Task: estimate the mBEEF result for Eu2Zn2SiGe in P-6m2, No. 187.
Answer: magnetic moment 2.35 μB/atom

Q: What does HSE06 give for Cd4Hf3SnO12 in P-1, No. 2 (uniaxially strained by +3% along [001], zero transverse strain)?
A: The computed bandgap is 3.55 eV.

Task: estimate the MACE-MPA-0 (machine-learned potential) result for MnB2 in P6/mmm, No. 191 (under uniaxial strain of +1.2% in the [0001] direction).
Answer: average volume per atom 7.2 A^3/atom
As measured, unstrained MnB2 (P6/mmm) has a volume of 7.93 Å³/atom (diffraction).

Task: estimate the PBEsol result for Zr3Bi2Ga in Cmcm.
Answer: Debye temperature (elastic) 227.6 K

Task: estimate the rVV10 result for C6Al2Cl10N2S4 in P-1, No. 2 (under uniaxial strain of +1% in the [001] direction) (remark: doubtful).
Answer: harmonic mean of the directional hole effective masses 2.897 m0

Q: What does GFN1-xTB (tight binding) give for Si6C5Sn in P3m1 (at 1.5 GPa)?
A: The average volume per atom is 13.4 A^3/atom.

Q: What does r²SCAN+D3(BJ) give for CBr4N2S3 in Pna2_1, No. 33 (remark: without LO-TO splitting)?
A: The ω_max(Γ) is 1341 cm-1.

Q: What does PBEsol give for CaMgCo4 in F-43m?
A: The DOS near E_F (about ±0.2 eV) is 1.222 states/eV per atom, the spin polarization near E_F is -73.71 %, the maximum spin magnetic moment on a single atom is 1.481 μ_B, the MAE (positive for easy axis) is 0.000 meV/atom, the magnetocrystalline anisotropy constant K (K > 0 for an easy axis) is 0.000 MJ/m³ and the orbital moment m_orb of the most strongly magnetic element is 0.095 μ_B.

Q: What does r2SCAN give for MgTiF6 in P-31c, No. 163 (under uniaxial strain of -1.5% in the [0001] direction)?
A: The average volume per atom is 12.0 A^3/atom.

Q: What does PET-MAD-S 1.6 (machine-learned potential) give for WRuIr2O8 in Cmm2, No. 35?
A: The average volume per atom is 10.8 A^3/atom.

Q: What does r²SCAN+D3(BJ) give for 1T-NbS2 in P-3m1?
A: The DOS near E_F (about ±0.2 eV) is 0.597 states/eV per atom and the mean carrier speed at the Fermi energy is 4.539 10⁵ m/s.

Q: What does r²SCAN+D3(BJ) give for In7GaSe4S4 in P3m1, No. 156?
A: The average volume per atom is 27.4 A^3/atom.

Q: What does r²SCAN+D3(BJ) give for COTe in R3m (at 2 GPa)?
A: The computed min. direct gap is 2.910 eV.

Task: estimate the LDA result for In5C3N in P6_3mc, No. 186.
Answer: computed bandgap 0.00 eV

Task: estimate the r2SCAN result for TiW2Mn in P4/nmm (-1.2% biaxial strain in the (001) plane).
Answer: average volume per atom 14.4 A^3/atom

Task: estimate the PBEsol result for Pd7Cu in Fmmm, No. 69.
Answer: average volume per atom 14.2 A^3/atom

Q: What does rev-vdW-DF2 give for Cr2SSe2 in R-3m, No. 166?
A: The crystal density is 5.204 g/cm3, the average nearest-neighbor distance is 2.469 Å, the length of lattice vector a is 3.517 Å, the cell parameter along the c axis is 26.27 Å and the average Cr-site bond length (6 nearest neighbors) is 2.494 Å.

Q: What does optB88-vdW give for Hf2PtS6 in C2/m, No. 12 (P = 6 GPa) (remark: doubtful)?
A: The harmonic mean of the directional hole effective masses is 0.868 m0.

Task: estimate the PBEsol+DMFT result for FeCo4Si2 in R-3m, No. 166.
Answer: largest paramagnetic-state d-shell local moment at long times 2.361 μ_B and max. d-shell μ_inst 2.615 μ_B

Task: estimate the r2SCAN result for CoSnO3 in R-3, No. 148 (under uniaxial strain of -3% in the [0001] direction).
Answer: average volume per atom 11.2 A^3/atom

Q: What does LAK give for SbGaO3 in Pnma, No. 62?
A: The harmonic mean of the directional hole effective masses is 2.334 m0 and the median optical transition energy is 6.816 eV.

Task: estimate the r2SCAN result for Ni3Au2AgGe2 in Amm2, No. 38.
Answer: DOS near E_F (about ±0.2 eV) 0.444 states/eV per atom

Task: estimate the rVV10 result for C6H8Bi8S8 in C2/m, No. 12 (P = 3 GPa).
Answer: crystal density 6.052 g/cm3, average nearest-neighbor distance 1.746 Å and mean first-shell distance at the Bi site 2.251 Å

Q: What does SevenNet-0 (machine-learned potential) give for Er2CF2 in P-3m1, No. 164 (remark: doubtful: it relaxed to a cell whose proportions differ from the given one's by over 8%)?
A: The average volume per atom is 15.8 A^3/atom.

Q: What does r²SCAN+D3(BJ) give for C5H4F2OS2 in C2/c, No. 15?
A: The bulk modulus B is 8 GPa.

Q: What does mBEEF give for Al6Te2S in C2/m?
A: The DOS near E_F (about ±0.2 eV) is 0.340 states/eV per atom.

Task: estimate the PBEsol result for Nb5Pt2 in I4/mmm, No. 139.
Answer: elastic stiffness constant C33 311.9 GPa, elastic stiffness constant C44 47.40 GPa, isotropic Poisson ratio (VRH) 0.379, isotropic aggregate V_P 4.855 km s⁻¹, polycrystalline shear wave velocity 2.143 km s⁻¹ and Debye temperature (elastic) 280.4 K

Q: What does TM give for MgPb2SnS4 in C2/m, No. 12 (remark: doubtful: it includes the strain energy of another functional's geometry)?
A: The formation energy per atom is -0.77 eV per atom.

Task: estimate the r²SCAN+D3(BJ) result for ZrSn2PtSe8 in P2/m, No. 10.
Answer: average volume per atom 25.4 A^3/atom

Q: What does PBEsol give for TmZnSn in P6_3/mmc, No. 194?
A: The magnetic moment is 0.41 μB/atom.

Q: What does HSE06 give for La5BiSe4 in I4/m, No. 87?
A: The computed bandgap is 0.00 eV.

Task: estimate the MACE-MPA-0 (machine-learned potential) result for Sc6WO12 in R-3, No. 148 (under uniaxial strain of +1% in the [1-100] direction).
Answer: average volume per atom 11.8 A^3/atom
As measured, unstrained Sc6WO12 (R-3) has a volume of 11.66 Å³/atom (diffraction).